* STAS (Al₃O₁₄Si₂Sr₃Ta): the study of doping limits (r2SCAN, against HSE06's band edges) EC − EF at the n-type doping limit 1.00 eV, Fermi-level limit for hole doping, measured upward from the top of the valence band 1.83 eV
* Hf₂O₇Sm₂ pyrochlore: r2SCAN energy of the self-trapped hole level above the valence band maximum 1.76 eV, EST (hole) 0.576 eV
* trigonal CHf₆ in P3̄1m, isolated Rh impurity: PBEsol enthalpy of solution of Rh 0.11 eV, solution energy of Rh at the solubility limit 1.92 eV, change in supercell volume due to one Rh atom -10.0 Å³
* KSCN in Pbcm: r2SCAN+rVV10 average volume per atom 20 Å³/atom [lab value: volume 20.93 Å³/atom (diffraction)]
* monoclinic Cu₂O₄Y in C2/c: r2SCAN crystal density 6.13 g/cm3, ΔE vs. competing phases -47 meV/atom, cohesive energy per atom 5.23 eV per atom
* rhombohedral Al₃NiZr₂ in R3̄m, (112̄0) facet: r2SCAN+rVV10 γ_surf 2.2 J/m2
* tetragonal NbO₄Si in I4₁/amd, interstitial carbon atom: r2SCAN total magnetic moment of the cell with one extra C atom relative to the pristine cell 0.00 μB
* diopside (CaMgSi2O6) in C2/c: r2SCAN bulk modulus B 116 GPa [lab value: bulk modulus 114 GPa (diopside, 300 K)]
* Y2Ge2O7 in P43212: r2SCAN electronic dielectric permittivity εel (r2SCAN meta-GGA) 3.49
* cubic AlCoMn₂ in F4̄3m, (210) facet: r2SCAN γ_surf 2.3 J/m2
* MnSi2Se4 in R-3m: r2SCAN+rVV10 largest site-resolved magnetic moment 4.06 μB, saturation magnetisation μ_0M_s 0.00 T, absolute DOS spin polarization at EF 0.00 %, E(lowest non-FM order) − E(FM) -18 meV per magnetic atom
* tetragonal MoNZr in P4/nmm, interstitial fluorine atom: r2SCAN total magnetic moment of the cell with one extra F atom relative to the pristine cell 0.00 μB
* triclinic BaCa₂O₉Si₃ in P1̄: r2SCAN+U, scaled to measurement Eem(Mn²⁺) from r²SCAN+U 2.14 eV
* rhombohedral O₆SnSr₄ in R3̄c: r2SCAN Eb (hydrogenic donor) 31.1 meV, aB* of a hydrogen-like donor 15.1 angstrom, effective static dielectric constant seen by a point charge 15.1
* α-strontium phosphate: r2SCAN+rVV10 bulk modulus B 103 GPa [lab value: bulk modulus 89.5 GPa (powder, room-temperature synchrotron XRD in multianvil press to 20 GPa)]
* CdBe4Te5 in I-4m2: HSE06 calculated Eg (direct) 2.50 eV, calculated band gap including spin-orbit coupling 2.22 eV
* orthorhombic InN₂Y in Pna2₁: HSE06 smallest HSE06 direct gap between the first and second conduction bands near the band edge (up to 5 eV) 1.73 eV
* triclinic Ba₁₆HgI₄₈Mn₇ in P1̄: r2SCAN+U+rVV10, without spin-orbit coupling, at 300 K DOS effective mass of electrons mde 6.44 m_0, valence-band DOS effective mass 5.14 m_0
* monoclinic aluminum niobate in C2/m: DD-RSH-CAM with spin-orbit coupling offset of the lowest direct gap above the band gap calculated with DD-RSH-CAM 0.27 eV
* Mn4Fe3Al2 in P-1, (01-3) surface: r2SCAN vacuum work function 4.4 eV
* TaV3C in Pnma, (105) surface: r2SCAN vacuum work function 4.4 eV
* rhombohedral AlPSeZn in R3m, (011̄8) facet: r2SCAN+rVV10 electron affinity (semilocal DFT) 3.59 eV, ionization energy (IE) calculated with a semilocal XC functional 5.97 eV
* Ta6Fe7 in R-3m, (0001) surface: r2SCAN γ_surf 2.9 J/m2
* hexagonal Hf₅NiSn₃ in P6₃/mcm: r2SCAN average volume per atom 20 Å³/atom
* Ti3PdZn2 in P4mm, (001) surface: r2SCAN γ_surf 1.8 J/m2
* NaZr2Cl6F2 in Immm: HSE06 calculated band gap 1.6 eV
* orthorhombic O₄SnZr in Cmmm: r2SCAN Eb (hydrogenic donor) 21.3 meV, aB* of a hydrogen-like donor 18.3 angstrom, effective static dielectric constant seen by a point charge 18.3
* tetragonal Ag₂CuPTe₄ in I4̄, interstitial bromine atom: r2SCAN+rVV10, against HSE06's band edges donor ionization energy 0.39 eV, acceptor ionisation energy (EA − EV) 0.09 eV, deepest defect level measured from the nearest band edge 0.09 eV
* monoclinic C₄Nb₅Ti in C2/m, (001) facet: r2SCAN vacuum work function 3.3 eV
* Nb3Ga2 in P4/mbm, (110) surface: r2SCAN vacuum work function 4.3 eV
* Ca3PdGe3 in Cmcm, (021) surface: r2SCAN r²SCAN adsorption energy E_ads of molecularly adsorbed H₂ -0.15 eV
* inverse spinel Zn2SnO4 in Imma: r2SCAN+rVV10 crystal density 6.45 g/cm3, ΔE vs. competing phases 13 meV/atom, cohesive energy per atom 4.35 eV per atom [lab value: Zn2SnO4 (spinel, Fd-3m): density 6.393 g/cm³ (X-ray density)]